Computed values

crystal & symmetry & case & functional & remark & result & lab value \\
\hline
Na$_4$O$_5$Te & P$\bar{1}$ & - & HSE06 hybrid DFT & - & calculated band gap 4.09 eV & - \\
Bi$_3$C$_2$Zr$_3$ & C2/m & - & r2SCAN meta-GGA & - & formation energy -0.61 eV/atom & - \\
ClO$_{35}$Pb$_{12}$TcTi$_{11}$ & P4mm & - & r2SCAN meta-GGA & - & bulk modulus 74 GPa & - \\
A15 IrNb$_3$ & - & - & revTPSS & - & formation energy -0.41 eV/atom & - \\
Sr2ThSi4O12 & P4/nbm & - & HSE06 hybrid DFT & - & calculated least direct gap 6.41 eV; calculated band gap with spin-orbit coupling 6.41 eV & - \\
Na$_3$O$_6$Sr$_2$Ta & C2/m & (131)-oriented surface & r2SCAN meta-GGA & - & adsorption energy of whole H2 in r2SCAN -0.11 eV & - \\
ZrTc2 & P63/mmc & - & r2SCAN meta-GGA & - & shear modulus 34 GPa; Young's modulus 98 GPa & - \\
FeMoP & P$\bar{6}$2m & (11$\bar{2}$1)-oriented surface & RPBE & on the FeP side of (11−21), next to Fe and Mo & barrier to splitting gaseous N2 in RPBE 0.48 eV; barrier to splitting adsorbed N2 in RPBE 0.96 eV; transition-state energy for splitting N2 in RPBE 0.48 eV & - \\
LiCa5V3O9 & P1 & - & HSE06 hybrid DFT & - & calculated least direct gap 2.13 eV; density 3.97 g/cm³; energy above competing phases 66 meV/atom & - \\
Ca$_7$Cu$_8$MgN$_8$ & I$\bar{4}$m2 & - & r2SCAN meta-GGA & - & bulk modulus 104 GPa & - \\
CS$_7$SiTl$_6$ & P1 & spin polarization neglected & r2SCAN+rVV10 & - & density 6.33 g/cm³; cohesive energy 3.61 eV/atom & - \\
scheelite-type ScVO4 & I41/a & - & r2SCAN+rVV10 & - & calculated band gap 2.76 eV & ScVO4 (I41/amd): optical gap = 3.49 eV (77 K, lowest band of the luminescence excitation spectrum) \\
Ta6Pd16Al7 & Fm-3m & - & DFT-LDA & - & volume 14.7 Å³/atom & - \\
Fe2Co3Ga & P-3m1 & (10-14) surface & r2SCAN meta-GGA & - & work function 4.75 eV & - \\
InGaN2 & Pna21 & - & r2SCAN meta-GGA & - & formation energy -0.35 eV/atom & - \\
Ba$_2$C$_7$O & C2/m & - & r2SCAN meta-GGA & - & net magnetic moment 0.00 μB/atom & - \\
Be$_3$HgTe$_4$ & I$\bar{4}$2m & - & r2SCAN+rVV10 & - & calculated least direct gap 1.86 eV & - \\
MgPdTe$_2$ & P4/mmm & - & r2SCAN+rVV10 & - & density 6.91 g/cm³; energy above competing phases 105 meV/atom; cohesive energy 3.41 eV/atom; states at Fermi level 0.31 per eV per atom & - \\
Al$_{31}$BiSn$_{16}$Te$_{16}$ & P2 & - & HSEsol & - & net magnetic moment 0.00 μB/atom & - \\
Ba$_3$MgO$_8$Si$_2$ & P$\bar{3}$m1 & - & PBE0 & - & calculated band gap 7.34 eV & - \\
zinc-blende CdS & - & - & r2SCAN meta-GGA & - & density 4.73 g/cm³; energy above competing phases -415 meV/atom; cohesive energy 2.81 eV/atom & density = 4.82 g/cm³ (cubic); CdS (P63mc): cohesive energy = 538 kJ/mol (heats of formation) \\
CuIr7O17 & P-1 & - & r2SCAN meta-GGA & - & bulk modulus 225 GPa & - \\
PtCuZn2 & I4/mmm & - & r2SCAN meta-GGA & - & shear modulus 47 GPa; Young's modulus 128 GPa & - \\
K3Na3Ge4O & P63mc & - & r2SCAN meta-GGA & - & volume 30.7 Å³/atom & - \\
BClH$_4$Na$_2$ & P$\bar{3}$m1 & - & r2SCAN+rVV10 & - & net magnetic moment 0.00 μB/atom & - \\
Ca$_4$O$_{10}$Ti$_3$ & P2$_1$/c & - & HSE06 hybrid DFT & - & calculated least direct gap 4.07 eV; density 3.90 g/cm³; energy above competing phases 18 meV/atom & - \\
FeMn$_2$O$_6$Sb & P2$_1$/c & - & r2SCAN+U & - & volume 10.8 Å³/atom & - \\
BCuF$_4$ & I$\bar{4}$ & - & HSE06 hybrid DFT & - & net magnetic moment 0.00 μB/atom & - \\
Ag$_2$BaSe$_4$Si & I222 & - & DD-RSH-CAM with spin-orbit coupling & - & calculated excess of the least direct gap over the band gap by DD-RSH-CAM 0.13 eV & - \\
Al$_5$Ba$_5$Sn & P$\bar{6}$m2 & (0001)-oriented surface & r2SCAN meta-GGA & on the Ba side of (0001), next to Al and Ba & barrier to splitting gaseous H2 in r2SCAN 0.3 eV; transition-state energy for splitting H2 in r2SCAN 0.30 eV; energy of H2's fragments side by side in r2SCAN -0.74 eV & - \\
ordered PtAs$_{0.5}$P$_{1.5}$ & R$\bar{3}$ & - & r2SCAN+rVV10 & - & net magnetic moment 0.00 μB/atom & - \\
Er$_3$N$_3$W & P4/nmm & (001)-oriented surface & r2SCAN meta-GGA & - & work function 2.48 eV & - \\